* CdHgTe₂ (cadmium mercury telluride), slab cut parallel to the (112̄0) plane, approx. thickness: 9 Å, orientation: {110} (parent cubic basis): BLYP theoretical smallest direct gap 0.915 eV
* demicheleite-(I) (BiSI), (010) facet, film thickness 4.2 Å: HSE06@PBE theoretical smallest direct gap 3.030 eV [expt.: bulk BiSI (Pnma): smallest direct gap = 1.63 eV (room-temperature photoluminescence peak)]
* (110) chalcopyrite GaInP₂ surface, film thickness 8.0 Å: DFT-PBE theoretical smallest direct gap 1.607 eV [expt.: bulk Ga0.5In0.5P (alloy, F-43m): band gap = 1.9 eV (298 K, direct, disordered, lattice-matched to GaAs, spectroscopic ellipsometry)]
* WMoO₆ (tungsten molybdenum oxide) (Pmc2₁), atomically thin sheet, 1L: PBE0@PBE theoretical smallest direct gap 4.383 eV
* (112̄0) In₂CS surface (R3m), film thickness 5.8 Å: WC theoretical smallest direct gap 0.368 eV
* BaLa₂HfO₆ (barium lanthanum hafnium oxide), slab cut parallel to the (001) plane, film thickness ~9 Å, plane indexed on the ordered lattice: DFT-PBE theoretical smallest direct gap 3.066 eV
* PbSnS₂ (lead tin sulfide) (R3̄m), (101̄0) facet, film thickness 3.6 Å: DFT-PBE theoretical smallest direct gap 1.021 eV
* In₃GaP₄ (indium gallium phosphide) (R3m), (112̄0) facet, film thickness 8.2 Å: PBE+D3 theoretical smallest direct gap 1.641 eV [expt.: In0.75Ga0.25P (P63mc): band gap = 1.6 eV (nanostructure, 10 K, photoluminescence assigned to band-to-band emission)]
* Pd₃P₂S₈ (P3̄m1): HSE06@PBE theoretical smallest direct gap 2.720 eV
* alpha-quartz GeO₂ (P3₁21): DFT (LDA) theoretical smallest direct gap 2.990 eV [expt.: band gap = 6.6 eV (hexagonal, quartz type)]
* HfSnO₄ (hafnium tin oxide) (P2₁/m), (010) facet, film thickness 3.5 Å: HSE06@PBE theoretical smallest direct gap 4.545 eV
* (112̄0) Sn₂SeTe surface (R3̄m), film thickness 8.7 Å: HSE06@PBE theoretical smallest direct gap 0.977 eV
* orthorhombic ScLaO₃ (Pnma): DFT-PBE theoretical smallest direct gap 3.968 eV [expt.: band gap = 6.0 eV (onset of optical conductivity)]
* MoWS₄ (molybdenum tungsten sulfide) (Cm), atomically thin sheet, 1L: HSE06@PBE theoretical smallest direct gap 2.372 eV [expt.: bulk MoWS4 (alloy, P63/mmc): smallest direct gap = 1.92 eV (80 K, reflectance)]
* α-PbO (P4/nmm), sheet, 1 layer: HSE06@PBE theoretical smallest direct gap 3.630 eV [expt.: bulk PbO (P4/nmm): smallest direct gap = 2.84 eV (300 K, optical absorption)]
* CaZrS₃ (calcium zirconium sulfide) (Pnma), (010) facet, film thickness 7.4 Å: HSE06@PBE theoretical smallest direct gap 2.372 eV
* SnGeS₂Se₂ (P2/m), atomically thin sheet, thickness of 3 layers: HSE03 theoretical smallest direct gap 0.838 eV
* Sc₂GaN₃ (scandium gallium nitride) (I4/mmm): DFT (LDA) theoretical smallest direct gap 0.346 eV
* beta-Si₃N₄: PBE0@PBE theoretical smallest direct gap 6.705 eV [expt.: Si3N4 (Fd-3m): band gap = 5.05 eV]
* SiC (R3̄m): DFT-PBEsol theoretical smallest direct gap 1.675 eV [expt.: SiC (3C, F-43m): smallest direct gap = 5.8 eV (X5v-X1c critical point transition, assigned with band calculation, reflectivity)]
* MgZn₂Se₃ (magnesium zinc selenide) (Imm2), (010) facet, film thickness 6.1 Å: HSE06@PBE theoretical smallest direct gap 3.173 eV
* Ca-Mg-Bi compound CaMg₂Bi₂ (P3̄m1), (0001) facet, film thickness 7.6 Å: HSE06@PBE theoretical smallest direct gap 1.311 eV
* GeSe₂ (I4̄2d): HSE06@PBE theoretical smallest direct gap 2.485 eV [expt.: GeSe2 (P21/c): band gap = 2.5 eV (crystalline)]
* (112̄0) HgCd₂SeTe₂ surface (P3m1), film thickness 6.8 Å: DFT-PBEsol theoretical smallest direct gap 1.069 eV